Simulation summary

dicalcium germanate (space group Cmcm) by r2SCAN0 (remark: without LO-TO splitting) → highest Γ-point phonon frequency 841 1/cm
Ti2SiO6 (space group P-31m) by B3LYP (remark: without LO-TO splitting) → highest Γ-point phonon frequency 783 1/cm
Dy2(SeO4)3 (space group Pbcn) by HSE06 hybrid DFT (remark: without LO-TO splitting) → highest Γ-point phonon frequency 1040 1/cm
Na5InO4 (space group Pmmn) by HSE06 hybrid DFT (remark: without LO-TO splitting) → highest Γ-point phonon frequency 579 1/cm
YInO3 (space group Pnma) by HSE06 hybrid DFT (remark: without LO-TO splitting) → highest Γ-point phonon frequency 641 1/cm [measured: YInO3 (P63cm): highest zone-centre phonon 611 cm⁻¹ (powder, 295 K, Raman)]
MgGa2Se2S2 (space group R-3m) by r2SCAN+rVV10 (remark: without LO-TO splitting) → highest Γ-point phonon frequency 461 1/cm
Na2TiNbSi2O8(PO4) (space group Cc) by PBE0 (remark: without LO-TO splitting) → highest Γ-point phonon frequency 1216 1/cm
Sr5Ga6O14 (space group P21/c) by HSE06 hybrid DFT (remark: without LO-TO splitting) → highest Γ-point phonon frequency 768 1/cm
ordered Hf0.5Zr0.5O2 (space group P21/c) by PBE0 (remark: without LO-TO splitting) → highest Γ-point phonon frequency 796 1/cm
sodium metaniobate (space group R-3c) by B3LYP (remark: without LO-TO splitting) → highest Γ-point phonon frequency 918 1/cm